Relaxed structures from a DFT study of Si on F's site in YOF (R-3m)

They can include metastable forms and reference structures, such as a clean host or a free molecule. Learned potentials proposed many of the starting structures, and made any amorphous part.

A periodic cell (F21O22SiY22, charge -1), relaxed in r2SCAN with forces of up to 0.30 eV/Å left:
66
Lattice="7.5924 -6.5752 0 -7.5924 -2.1917 6.2998 -1.8981 -7.6711 -6.2998" pbc="T T T"
F 0.006 -8.715 -5.636
Y 3.803 -13.123 -4.583
Y -1.874 -9.82 -4.59
Y 1.928 -9.802 -4.54
O 3.798 -10.934 -4.061
O 1.916 -14.173 -3.977
O 0.024 -10.872 -4.016
O -1.911 -7.681 -3.993
O 1.75 -7.658 -3.905
O -3.718 -6.517 -2.374
O 0.006 -13.037 -2.265
O 1.916 -9.857 -2.255
O -5.678 -9.805 -2.292
O -1.867 -9.849 -2.315
O 5.772 -9.932 -2.202
O -0.042 -6.594 -2.203
Y 3.839 -10.922 -1.76
Y -3.772 -10.874 -1.674
Y -0.008 -10.879 -1.664
Y -1.925 -7.693 -1.71
Y -5.7 -7.586 -1.74
Y 1.909 -7.64 -1.704
Y 0.035 -4.385 -1.681
F 3.846 -8.699 -0.767
F 2.192 -12.081 -0.696
F -7.59 -8.715 -0.71
F -3.893 -8.528 -0.743
F 0.012 -2.095 -0.708
F -2.135 -12.156 -0.647
F 0.162 -8.719 -0.552
F 1.868 -5.383 -0.621
F -1.903 -5.723 -0.49
F 0.123 -11.808 0.352
F -4.318 -10.728 0.481
F 2.125 -7.517 0.641
F -3.661 -4.241 0.649
F -1.876 -14.301 0.693
F -5.826 -7.644 0.692
F 5.696 -7.624 0.652
F 3.832 -4.353 0.676
F -0.031 -4.273 0.677
Si -1.69 -9.551 1.156
Y -1.808 -12.189 1.726
Y 3.915 -8.717 1.74
Y -5.721 -5.461 1.729
Y -7.646 -8.778 1.788
Y -4.086 -8.658 1.752
Y -1.909 -5.384 1.783
Y 1.969 -5.321 1.753
Y 0.476 -8.432 1.885
O -3.817 -6.484 2.22
O 2.051 -9.875 2.272
O 0.059 -6.341 2.307
O -1.851 -3.213 2.323
O -7.556 -6.662 2.414
O -2.756 -10.297 2.455
O 0.067 -8.684 3.998
O -5.72 -5.45 3.99
O -1.938 -5.423 3.999
O -3.884 -8.621 4.05
Y -1.926 -9.824 4.447
Y -3.805 -6.504 4.553
Y -0.01 -6.489 4.589
Y -5.654 -3.272 4.592
F -1.876 -7.639 5.564
F -3.912 -4.436 5.571

A periodic cell (F21O22SiY22, charge -1), relaxed in r2SCAN with forces of up to 0.47 eV/Å left:
66
Lattice="7.5924 -6.5752 0 -7.5924 -2.1917 6.2998 -1.8981 -7.6711 -6.2998" pbc="T T T"
F -0.009 -8.772 -5.588
Y 3.736 -13.163 -4.581
Y 1.894 -9.861 -4.583
Y -1.896 -9.815 -4.563
O -1.945 -7.631 -4.054
O 0.011 -10.977 -4.008
O 3.793 -10.987 -4.038
O 1.929 -7.673 -4.047
O 1.911 -9.874 -2.386
O 0.019 -6.7 -2.394
O -0.072 -13.212 -2.331
O -1.885 -9.848 -2.297
O 5.688 -9.796 -2.327
O -3.921 -6.645 -2.348
O -5.701 -9.836 -2.238
Y -0.001 -11.017 -1.799
Y 3.742 -10.946 -1.792
Y -5.766 -7.663 -1.751
Y -1.965 -7.673 -1.797
Y -3.785 -10.899 -1.658
Y 1.842 -7.72 -1.686
Y 5.681 -7.684 -1.738
Y -0.044 -4.494 -1.647
F -2.033 -5.45 -1.257
F -5.747 -12.032 -0.667
F -1.861 -12.011 -0.684
F 1.848 -12.042 -0.712
F 0.23 -9.139 -0.684
F -7.633 -8.786 -0.677
F 3.788 -8.829 -0.693
F 1.972 -5.494 -0.711
F -0.03 -2.084 -0.7
F -3.735 -8.75 -0.617
Si -0.695 -6.757 0.564
F -3.797 -4.424 0.649
F -1.912 -14.227 0.652
F -3.795 -10.991 0.683
F 2.011 -7.77 0.74
F -5.711 -7.661 0.66
F 5.642 -7.667 0.679
F 3.776 -4.381 0.681
F 0.1 -4.078 0.667
F 0.004 -11.102 0.809
Y 0.041 -8.973 1.736
Y -7.586 -8.79 1.718
Y 1.803 -5.499 1.66
Y -1.901 -12.094 1.756
Y -3.788 -8.766 1.761
Y 3.786 -8.732 1.761
Y -5.751 -5.549 1.796
Y -2.182 -5.29 1.965
O 1.988 -9.958 2.342
O -1.921 -9.861 2.252
O -7.616 -6.651 2.344
O -0.115 -6.6 2.327
O 3.725 -6.563 2.266
O -3.88 -6.609 2.375
O -1.904 -3.151 2.367
O -3.809 -8.798 4.03
O 0 -8.782 4.004
O -5.747 -5.517 4.067
O -1.935 -5.447 4.176
Y -3.84 -6.61 4.632
Y -0.042 -6.605 4.584
Y -5.714 -3.319 4.592
F -1.919 -7.695 5.622

A periodic cell (F43O44SiY44, charge -1), relaxed in r2SCAN:
132
Lattice="-1.8981 -1.0959 12.5995 -11.3886 2.1917 -6.2998 3.7962 -10.9587 -6.2998" pbc="T T T"
O -7.587 -8.799 -10.3
O -5.7 -7.72 -8.595
O -7.581 -4.526 -8.49
Y -3.789 -8.786 -8.05
Y -7.608 -8.839 -8.023
Y -5.675 -5.543 -8.019
F -1.899 -9.883 -6.987
F -3.807 -6.551 -6.982
F -9.477 -3.304 -6.955
F -7.579 -6.863 -6.793
F -3.599 -8.65 -5.664
F -0.01 -8.755 -5.599
F -9.473 -5.458 -5.613
F -1.873 -5.496 -5.615
F -5.715 -5.44 -5.624
F -7.58 -2.206 -5.584
F -9.495 1.081 -5.647
Y -1.802 -9.873 -4.559
Y 1.93 -9.867 -4.556
Y 0.016 -6.587 -4.552
Y -3.717 -6.484 -4.554
Y -5.678 -3.29 -4.56
Y -7.63 -0.016 -4.565
Y -7.594 -6.542 -4.497
Y -9.489 -3.274 -4.547
Y -5.219 -9.586 -4.398
O -1.868 -7.66 -3.969
O 1.907 -7.69 -3.996
O -5.634 -7.494 -3.974
O -7.599 -4.371 -3.975
O -3.758 -4.357 -4.02
O -9.499 -1.1 -4.006
O -5.731 -1.093 -3.999
O -1.889 -9.852 -2.286
O -5.59 -9.813 -2.265
O 1.924 -9.846 -2.309
O 0.03 -6.572 -2.276
O -3.755 -6.547 -2.263
O -9.498 -3.27 -2.27
O -5.638 -3.314 -2.331
O -1.859 -3.288 -2.283
O -11.394 -0.036 -2.33
O -7.628 -0.019 -2.271
O -3.832 0.038 -2.259
O -7.587 -6.562 -2.246
Y 0.05 -4.362 -1.757
Y -1.882 -7.659 -1.719
Y 1.888 -7.7 -1.706
Y -9.498 -7.642 -1.723
Y -5.678 -7.618 -1.684
Y -7.582 -4.353 -1.71
Y -3.753 -4.364 -1.732
Y -9.538 -1.095 -1.659
Y -5.691 -1.101 -1.731
Y -1.916 -1.079 -1.704
F -7.57 -8.787 -0.72
F 0.004 -8.767 -0.674
F -9.484 -5.479 -0.676
F -5.676 -5.464 -0.681
F -1.863 -5.472 -0.681
F -7.341 -2.255 -0.711
F -3.778 -2.202 -0.694
F 0.027 -2.171 -0.734
F -3.757 -8.743 -0.647
F -9.373 1.148 -0.593
F -9.37 -2.043 0.377
F -0.143 -10.912 0.689
F -9.475 -7.711 0.677
F -5.706 -7.684 0.677
F -1.881 -7.654 0.697
F -7.58 -4.443 0.698
F -3.789 -4.391 0.676
F 0.012 -4.368 0.67
F -5.605 -1.092 0.7
F -1.888 -1.097 0.682
Si -11.202 0.261 1.171
Y -7.594 -8.816 1.722
Y -3.799 -8.769 1.733
Y -0.027 -8.721 1.743
Y -5.703 -5.509 1.73
Y -1.908 -5.469 1.72
Y -11.278 -2.389 1.719
Y -3.791 -2.209 1.736
Y 0.006 -2.212 1.706
Y -9.463 -5.557 1.776
Y -7.577 -2.273 1.751
O -5.692 -9.882 2.281
O -1.922 -9.836 2.312
O 1.868 -9.796 2.257
O -7.587 -6.642 2.289
O -3.809 -6.592 2.262
O 0.005 -6.551 2.293
O -5.677 -3.328 2.282
O -1.899 -3.288 2.263
O -7.453 -0.086 2.284
O -3.752 -0.002 2.301
O -9.412 -3.464 2.438
O -3.813 -8.771 4.01
O -0.013 -8.755 4.008
O -5.737 -5.523 3.963
O -1.943 -5.496 3.952
O -11.294 -2.253 4.048
O -7.57 -2.214 4.033
O -3.815 -2.2 3.993
Y -11.417 0.007 4.416
Y -3.811 -6.582 4.541
Y -1.91 -9.851 4.575
Y -0.016 -6.568 4.563
Y -9.459 -3.34 4.629
Y -5.689 -3.324 4.566
Y -1.911 -3.289 4.576
Y -7.551 -0.051 4.602
Y -3.8 0.003 4.55
F -3.922 -4.511 5.534
F -1.899 -7.66 5.612
F -0.242 -4.523 5.617
F -7.565 -4.405 5.617
F -9.464 -1.092 5.616
F -5.694 -1.107 5.609
F -1.996 -0.92 5.551
F -0.051 -10.919 5.656
F -2.442 -3.094 6.741
F 0.049 -6.671 6.997
F -5.717 -3.272 6.977
F -7.596 0.004 6.985
Y -3.762 -4.347 8.043
Y -2.217 -1.012 8.049
Y -5.777 -1.083 8.061
O -1.887 -5.513 8.558
O -0.904 -2.683 8.715
O -3.978 -2.19 8.678
O -1.992 -0.992 10.356

A periodic cell (F21O22SiY22, charge +1), relaxed in r2SCAN with forces of up to 0.23 eV/Å left:
66
Lattice="7.5924 -6.5752 0 -7.5924 -2.1917 6.2998 -1.8981 -7.6711 -6.2998" pbc="T T T"
F -0.005 -8.777 -5.608
Y 3.759 -13.148 -4.585
Y 1.882 -9.863 -4.563
Y -1.935 -9.845 -4.578
O -1.949 -7.666 -4.066
O -0.021 -10.962 -4.036
O 3.781 -10.966 -4.004
O 1.876 -7.675 -4.004
O -0.06 -6.625 -2.372
O -0.07 -13.181 -2.338
O -1.916 -9.864 -2.318
O 1.872 -9.869 -2.317
O 5.687 -9.866 -2.299
O -3.845 -6.588 -2.314
O -5.705 -9.824 -2.222
Y -0.025 -10.984 -1.773
Y 3.754 -10.947 -1.752
Y -1.974 -7.691 -1.824
Y -3.799 -10.922 -1.682
Y 1.866 -7.676 -1.726
Y 5.654 -7.705 -1.707
Y -5.747 -7.649 -1.737
Y -0.012 -4.427 -1.724
F -5.701 -12.072 -0.7
F 1.855 -12.067 -0.705
F -1.904 -12.034 -0.678
F 0.03 -8.911 -0.683
F -7.641 -8.761 -0.688
F 3.767 -8.783 -0.683
F -2.006 -5.39 -0.691
F 2.079 -5.424 -0.716
F -0.002 -2.201 -0.685
F -3.68 -8.716 -0.592
Si -0.287 -6.765 0.398
F -1.936 -14.237 0.642
F 0.009 -11.05 0.731
F -3.835 -10.972 0.688
F -5.71 -7.701 0.667
F 5.65 -7.682 0.667
F -3.879 -4.366 0.714
F 3.823 -4.355 0.7
F 1.868 -7.863 0.768
F -0.158 -4.284 0.771
Y -1.93 -12.107 1.74
Y -7.62 -8.786 1.705
Y 1.932 -5.432 1.671
Y 0.023 -9.065 1.85
Y -3.85 -8.82 1.76
Y 3.75 -8.741 1.777
Y -5.727 -5.56 1.754
Y -2.121 -5.302 1.822
O -0.048 -6.612 2.148
O -1.937 -9.89 2.267
O -7.621 -6.617 2.302
O -3.796 -6.621 2.273
O 3.755 -6.562 2.27
O 1.932 -9.969 2.384
O -1.977 -3.203 2.355
O -3.803 -8.805 4.003
O -0.011 -8.784 4.02
O -5.705 -5.535 4.016
O -1.879 -5.451 4.001
Y -3.784 -6.601 4.567
Y -0.02 -6.591 4.588
Y -5.682 -3.333 4.623
F -1.918 -7.674 5.595

A periodic cell (F21O22SiY22, charge +3), relaxed in r2SCAN with forces of up to 0.41 eV/Å left:
66
Lattice="7.5924 -6.5752 0 -7.5924 -2.1917 6.2998 -1.8981 -7.6711 -6.2998" pbc="T T T"
F 0.119 -8.879 -5.686
Y -1.879 -9.836 -4.611
Y 1.927 -9.849 -4.559
Y 3.817 -13.154 -4.55
O 0.014 -10.966 -4.052
O -1.853 -7.681 -4.053
O 3.782 -10.967 -4.003
O 1.888 -7.691 -3.977
O -0.032 -13.185 -2.364
O -1.869 -9.845 -2.368
O 1.86 -9.879 -2.298
O -3.786 -6.601 -2.306
O -0.014 -6.548 -2.271
O -5.624 -9.781 -2.223
O 5.645 -9.841 -2.217
O 3.598 -6.681 -2.199
Y -0.003 -10.971 -1.82
Y 3.743 -10.961 -1.758
Y -1.879 -7.646 -1.818
Y -3.725 -10.813 -1.709
Y 1.803 -7.712 -1.696
Y -5.655 -7.626 -1.727
Y 5.559 -7.64 -1.705
Y 0 -4.361 -1.737
Y -1.66 -14.121 -1.323
F 0.023 -1.919 -0.87
F 1.885 -12.095 -0.734
F -1.97 -12.005 -0.663
F -0.099 -8.817 -0.705
F -1.964 -5.524 -0.724
F -7.609 -8.868 -0.636
F 3.71 -8.715 -0.616
F 1.863 -5.479 -0.638
F -3.543 -8.695 -0.541
F 0.03 -11.108 0.594
F 3.794 -4.359 0.636
F -3.908 -4.282 0.611
F -3.843 -10.935 0.696
F -5.688 -7.715 0.672
F 5.688 -7.691 0.675
F -0.045 -4.372 0.699
F 1.752 -7.613 0.834
F -1.828 -14.206 0.85
O -1.155 -7.24 1.444
Y 0.132 -9.085 1.504
Y -2.089 -5.196 1.471
Y -5.708 -5.538 1.744
Y 2.02 -5.395 1.65
Y -1.921 -12.071 1.826
Y -7.529 -8.777 1.786
Y -3.799 -8.787 1.823
Y 3.78 -8.685 1.762
O -3.805 -6.492 2.213
O -1.826 -9.933 2.261
O -7.585 -6.569 2.338
O 3.802 -6.521 2.273
O -1.946 -3.21 2.336
O 1.949 -9.924 2.371
Si -1.52 -7.45 3.068
O -0.066 -8.191 3.632
O -1.432 -5.807 3.629
O -5.663 -5.541 4.048
Y -3.804 -6.71 4.54
Y -5.518 -3.381 4.591
F -3.56 -4.495 5.338
F -1.795 -7.618 5.736

A periodic cell (F21O22SiY22, charge +4, atomic moments summing to 0.7 μB), relaxed in r2SCAN with forces of up to 0.25 eV/Å left:
66
Lattice="7.5924 -6.5752 0 -7.5924 -2.1917 6.2998 -1.8981 -7.6711 -6.2998" pbc="T T T"
F 0.036 -8.808 -5.655
Y -1.844 -9.789 -4.613
Y 3.794 -13.155 -4.529
Y 1.846 -9.897 -4.541
O -0.026 -11.002 -4.007
O 3.762 -10.95 -4.025
O 1.844 -7.751 -3.966
O -1.874 -7.655 -4.033
O -0.125 -13.248 -2.354
O -1.903 -9.862 -2.339
O -5.648 -9.833 -2.259
O 5.666 -9.803 -2.315
O -3.804 -6.578 -2.293
O 0.015 -6.551 -2.303
O 1.814 -9.873 -2.25
Y -0.06 -10.993 -1.764
Y 3.734 -10.927 -1.805
Y -1.891 -7.665 -1.839
Y 0.018 -4.349 -1.839
Y -3.771 -10.909 -1.744
Y -5.677 -7.656 -1.736
Y 1.851 -7.689 -1.702
Y 5.701 -7.623 -1.745
Y -1.755 -14.317 -1.411
F -1.891 -5.483 -0.821
F 0.063 -2.185 -0.799
F -5.613 -12.133 -0.746
F -1.977 -12.094 -0.705
F 1.826 -12.124 -0.729
F 3.76 -8.708 -0.678
F -7.503 -8.754 -0.592
F -3.636 -8.737 -0.61
F -0.172 -8.696 -0.583
F 1.851 -5.508 -0.623
F 5.72 -7.668 0.647
F -3.874 -4.372 0.592
F 0.048 -4.314 0.623
F -3.84 -10.997 0.661
F 0.029 -11.011 0.655
F -1.869 -14.232 0.784
F -5.594 -7.67 0.79
F 1.83 -7.66 0.792
F 3.725 -4.413 0.753
Y -1.907 -5.005 1.292
Y -5.723 -5.513 1.65
Y -1.934 -12.044 1.744
Y -3.929 -8.982 1.688
Y 0.15 -8.978 1.68
Y 3.784 -8.669 1.731
Y 1.892 -5.478 1.738
Y -7.562 -8.77 1.768
O -3.208 -6.805 1.93
O -0.553 -6.792 1.899
O -1.886 -9.771 2.195
O 1.985 -9.95 2.298
O -7.593 -6.535 2.252
O 3.774 -6.538 2.303
O -1.906 -3.172 2.287
Si -1.867 -7.118 2.868
O -1.865 -5.738 3.841
O -5.561 -5.599 3.893
O -3.857 -8.714 3.986
O 0.106 -8.691 3.985
Y -5.612 -3.33 4.557
Y -3.919 -6.651 4.837
F -1.896 -7.633 5.724

A periodic cell (F21O22SiY22, charge +1), relaxed in r2SCAN with forces of up to 0.31 eV/Å left:
66
Lattice="7.5924 -6.5752 0 -7.5924 -2.1917 6.2998 -1.8981 -7.6711 -6.2998" pbc="T T T"
F 0.008 -8.749 -5.611
Y 3.782 -13.099 -4.579
Y -1.876 -9.835 -4.593
Y 1.855 -9.837 -4.502
O 3.792 -10.861 -4.055
O 0.007 -10.937 -3.994
O -1.922 -7.649 -4.028
O 1.807 -7.675 -3.913
O -1.882 -9.835 -2.377
O -0.038 -13.126 -2.309
O 5.708 -9.882 -2.253
O -5.697 -9.843 -2.305
O -3.795 -6.479 -2.346
O -0.031 -6.534 -2.285
O 1.86 -9.863 -2.23
Y -3.786 -10.921 -1.783
Y -5.714 -7.62 -1.766
Y -1.935 -7.625 -1.801
Y -0.063 -10.946 -1.663
Y 3.767 -10.924 -1.722
Y 1.86 -7.659 -1.667
Y 5.698 -7.677 -1.689
Y 0.027 -4.371 -1.7
F -3.881 -8.683 -0.915
F -1.94 -12.234 -0.689
F 1.912 -12.088 -0.678
F -7.594 -8.741 -0.688
F 3.796 -8.738 -0.691
F 0.001 -2.163 -0.684
F -5.609 -11.988 -0.613
F 0.049 -8.634 -0.625
F -1.903 -5.627 -0.566
F 1.873 -5.47 -0.648
Si -2.101 -9.607 0.513
F -1.88 -14.271 0.733
F -3.818 -10.591 0.699
F -5.714 -7.656 0.725
F 1.956 -7.651 0.739
F 5.693 -7.636 0.658
F 3.787 -4.352 0.691
F -3.784 -4.344 0.67
F -0.004 -4.346 0.693
F 0.21 -10.946 0.763
Y -1.825 -12.16 1.746
Y -7.626 -8.758 1.75
Y 3.845 -8.721 1.739
Y -1.89 -5.4 1.749
Y 1.899 -5.427 1.744
Y 0.221 -8.718 1.805
Y -5.656 -5.425 1.762
Y -4.055 -8.586 1.945
O -0.031 -6.58 2.246
O -1.924 -9.896 2.264
O 1.992 -9.836 2.346
O -7.541 -6.568 2.323
O -3.764 -6.495 2.32
O 3.802 -6.53 2.289
O -1.884 -3.25 2.275
O 0.004 -8.791 3.998
O -1.898 -5.444 3.997
O -3.806 -8.718 4.099
O -5.656 -5.455 4.059
Y -0.013 -6.575 4.552
Y -3.76 -6.505 4.642
Y -5.65 -3.264 4.613
F -1.869 -7.634 5.614

A periodic cell (F21O22SiY22, charge -2, atomic moments summing to 0.7 μB), relaxed in r2SCAN with forces of up to 0.24 eV/Å left:
66
Lattice="7.5924 -6.5752 0 -7.5924 -2.1917 6.2998 -1.8981 -7.6711 -6.2998" pbc="T T T"
F 0.007 -8.71 -5.655
Y 3.82 -13.129 -4.618
Y -1.878 -9.832 -4.614
Y 1.94 -9.794 -4.565
O 3.784 -10.956 -4.095
O 1.978 -14.138 -3.996
O 0.025 -10.872 -4.032
O -1.896 -7.695 -4.002
O 1.729 -7.664 -3.902
O -3.695 -6.504 -2.396
O 1.92 -9.86 -2.272
O -5.599 -9.81 -2.266
O -1.866 -9.849 -2.296
O 0.029 -12.981 -2.241
O 5.777 -9.989 -2.201
O -0.04 -6.587 -2.209
Y 3.835 -10.917 -1.77
Y -5.703 -7.602 -1.762
Y -3.755 -10.906 -1.69
Y 0.01 -10.852 -1.686
Y -1.916 -7.685 -1.733
Y 1.916 -7.641 -1.706
Y 0.06 -4.377 -1.681
F 3.841 -8.681 -0.8
F 2.218 -12.094 -0.678
F -7.546 -8.702 -0.687
F -3.83 -8.436 -0.682
F 0.025 -2.125 -0.711
F -2.15 -12.155 -0.608
F 1.861 -5.39 -0.611
F 0.149 -8.72 -0.543
F -1.899 -5.808 -0.442
F 0.118 -11.734 0.349
F -4.406 -10.627 0.412
F 5.704 -7.633 0.649
F 2.121 -7.523 0.622
F -3.617 -4.2 0.607
F -1.852 -14.32 0.67
F -5.832 -7.641 0.686
F 3.812 -4.357 0.669
F -0.05 -4.275 0.664
Si -1.72 -9.612 1.436
Y -1.806 -12.231 1.738
Y -4.11 -8.651 1.745
Y -5.734 -5.463 1.726
Y -7.639 -8.787 1.78
Y 3.878 -8.681 1.759
Y -1.927 -5.361 1.783
Y 1.97 -5.378 1.783
Y 0.492 -8.421 1.938
O 2.067 -9.917 2.242
O -3.826 -6.468 2.206
O 0.005 -6.317 2.273
O -1.851 -3.199 2.324
O -7.542 -6.675 2.402
O -2.963 -10.442 2.484
O -3.915 -8.599 4.032
O -5.714 -5.443 3.988
O -1.93 -5.42 4.001
O 0.045 -8.695 4.113
Y -1.914 -9.817 4.366
Y -3.8 -6.5 4.546
Y 0.046 -6.51 4.558
Y -5.644 -3.217 4.561
F -1.898 -7.619 5.562
F -3.912 -4.446 5.569

A periodic cell (F21O22SiY22, charge -1), relaxed in r2SCAN with forces of up to 0.28 eV/Å left:
66
Lattice="7.5924 -6.5752 0 -7.5924 -2.1917 6.2998 -1.8981 -7.6711 -6.2998" pbc="T T T"
F -0.026 -8.848 -5.609
Y 3.775 -13.187 -4.581
Y -1.909 -9.896 -4.595
Y 1.889 -9.922 -4.554
O -1.955 -7.731 -4.073
O 3.787 -11.035 -4.049
O 1.841 -7.721 -3.997
O 0.058 -11.014 -3.947
O 5.663 -9.842 -2.469
O -0.082 -13.317 -2.382
O -0.121 -6.692 -2.351
O -1.911 -9.965 -2.324
O -5.7 -9.885 -2.257
O 1.971 -9.928 -2.337
O -3.751 -6.583 -2.24
Y 0.015 -11.112 -1.798
Y -1.974 -7.835 -1.804
Y 5.653 -7.721 -1.789
Y -3.819 -11.004 -1.706
Y 3.811 -10.936 -1.732
Y -5.732 -7.705 -1.745
Y 1.8 -7.739 -1.663
Y -0.109 -4.466 -1.613
F 1.801 -12.164 -0.756
F 2.054 -5.583 -0.765
F -0.075 -2.097 -0.765
F -5.748 -12.094 -0.694
F -1.896 -12.103 -0.729
F 0.192 -9.212 -0.743
F -7.633 -8.839 -0.697
F 3.77 -8.804 -0.695
F -3.753 -8.808 -0.637
F -1.974 -4.156 -0.243
Si -0.541 -6.747 0.315
F -1.934 -14.298 0.608
F 0.481 -4.052 0.56
F -3.843 -11.028 0.669
F -5.735 -7.745 0.662
F 5.642 -7.707 0.666
F -4.083 -4.473 0.724
F 3.774 -4.428 0.673
F -0.009 -11.131 0.769
F 2.055 -7.791 0.812
Y 1.868 -5.536 1.631
Y -1.923 -12.135 1.679
Y 0.017 -8.961 1.684
Y -7.64 -8.834 1.718
Y -2.194 -5.346 1.749
Y -3.874 -8.843 1.754
Y 3.799 -8.79 1.762
Y -5.798 -5.588 1.81
O -1.94 -9.86 2.174
O -0.207 -6.546 2.183
O -7.655 -6.703 2.307
O -3.877 -6.669 2.299
O 3.826 -6.586 2.318
O -1.911 -3.251 2.343
O 1.912 -9.961 2.367
O -0.041 -8.775 3.947
O -3.82 -8.856 3.975
O -1.972 -5.494 4.043
O -5.767 -5.563 4.052
Y -0.086 -6.636 4.501
Y -3.841 -6.648 4.569
Y -5.738 -3.343 4.577
F -1.947 -7.723 5.592

A periodic cell (F43O44SiY44, charge -1), relaxed in r2SCAN:
132
Lattice="-1.8981 -1.0959 12.5995 -11.3886 2.1917 -6.2998 3.7962 -10.9587 -6.2998" pbc="T T T"
O -7.609 -8.821 -10.361
O -5.757 -7.703 -8.688
O -7.589 -4.364 -8.728
Y -7.586 -8.884 -8.09
Y -3.857 -8.779 -7.981
Y -5.753 -5.512 -7.892
F -3.645 -6.629 -7.051
F -1.884 -9.915 -6.997
F -9.486 -3.242 -6.982
F -7.643 -5.197 -6.502
Si -6.273 -7.826 -5.894
F -5.21 -5.145 -5.675
F 0.005 -8.799 -5.613
F -1.899 -5.469 -5.581
F -7.585 -2.153 -5.609
F -9.459 1.082 -5.632
F -3.605 -8.846 -5.511
Y -3.77 -6.563 -4.607
Y -9.513 -3.268 -4.573
Y -7.569 -0.004 -4.577
Y -1.834 -9.881 -4.539
Y 1.928 -9.855 -4.546
Y 0.018 -6.58 -4.544
Y -7.876 -6.359 -4.488
Y -5.659 -3.26 -4.543
O -5.841 -7.566 -4.091
O -1.845 -7.663 -3.976
O 1.889 -7.687 -4.01
O -9.504 -1.111 -4.041
O -5.638 -1.088 -4.023
O -3.712 -4.352 -3.892
O -7.585 -4.248 -3.933
O -7.535 -0.06 -2.367
O -1.858 -9.876 -2.281
O -5.658 -9.848 -2.32
O -3.83 -6.619 -2.329
O 0.028 -6.564 -2.258
O -9.507 -3.336 -2.29
O -5.668 -3.28 -2.257
O -11.395 -0.072 -2.324
O -3.761 -0.016 -2.283
O 2.003 -9.817 -2.22
O -7.644 -6.541 -2.221
O -1.847 -3.272 -2.247
Y -5.725 -7.66 -1.765
Y -9.464 -1.169 -1.791
Y 0.042 -10.946 -1.704
Y -9.521 -7.681 -1.704
Y -1.897 -7.676 -1.736
Y 1.937 -7.61 -1.704
Y -7.575 -4.356 -1.688
Y -3.778 -4.392 -1.708
Y 0.021 -4.375 -1.731
Y -5.668 -1.095 -1.738
Y -1.877 -1.102 -1.717
F -9.313 0.779 -0.801
F -7.586 -8.78 -0.719
F -3.776 -8.778 -0.696
F -0.015 -8.785 -0.695
F -9.526 -5.476 -0.674
F -5.676 -5.489 -0.68
F -1.925 -5.512 -0.691
F -7.574 -2.181 -0.672
F -3.766 -2.216 -0.674
F 0.043 -2.192 -0.671
F -5.683 -7.696 0.645
F 0.01 -10.966 0.684
F -9.484 -7.685 0.683
F -1.912 -7.682 0.704
F -7.57 -4.386 0.69
F -3.795 -4.4 0.716
F -0.035 -4.411 0.674
F -9.475 -1.179 0.722
F -5.624 -1.119 0.699
F -1.904 -1.127 0.673
F 1.643 -7.637 0.786
Y -7.585 -8.77 1.716
Y -3.825 -8.796 1.749
Y -9.466 -5.493 1.714
Y -11.376 -2.212 1.732
Y -0.012 -2.221 1.703
Y -9.42 0.917 1.71
Y -0.088 -8.77 1.766
Y -5.71 -5.514 1.775
Y -1.927 -5.494 1.755
Y -7.553 -2.224 1.751
Y -3.78 -2.206 1.757
O -5.704 -9.868 2.306
O -1.927 -9.899 2.294
O 1.819 -9.874 2.325
O -7.573 -6.598 2.267
O -3.814 -6.604 2.311
O -0.058 -6.557 2.343
O -9.472 -3.283 2.279
O -5.666 -3.313 2.317
O -1.905 -3.308 2.295
O -7.49 -0.065 2.301
O -11.383 0.009 2.263
O -3.716 -0.005 2.34
O -3.784 -8.812 4
O -0.039 -8.779 4.032
O -5.714 -5.5 4.045
O -1.92 -5.484 4.031
O -11.377 -2.178 3.992
O -7.571 -2.191 4.001
O -3.771 -2.187 4.042
Y -9.467 -3.307 4.55
Y -1.928 -9.886 4.58
Y -3.811 -6.602 4.573
Y -0.023 -6.587 4.583
Y -5.691 -3.314 4.583
Y -1.901 -3.321 4.581
Y -11.359 0.005 4.554
Y -7.56 -0.01 4.566
F 0.013 -10.973 5.645
F -1.922 -7.686 5.643
F -3.787 -4.4 5.627
F 0.007 -4.4 5.617
F -7.619 -4.284 5.566
F -9.469 -1.083 5.574
F -5.679 -1.1 5.629
F -1.829 -1.096 5.653
F -0.012 -6.575 6.999
F -5.66 -3.309 6.994
F -1.887 -3.298 6.986
F -7.598 -0.005 6.979
Y -5.668 -1.11 8.036
Y -1.883 -1.087 8.046
Y -3.777 -4.389 8.065
O -1.885 -5.489 8.604
O -3.767 -2.19 8.598
O -1.879 -1.102 10.321
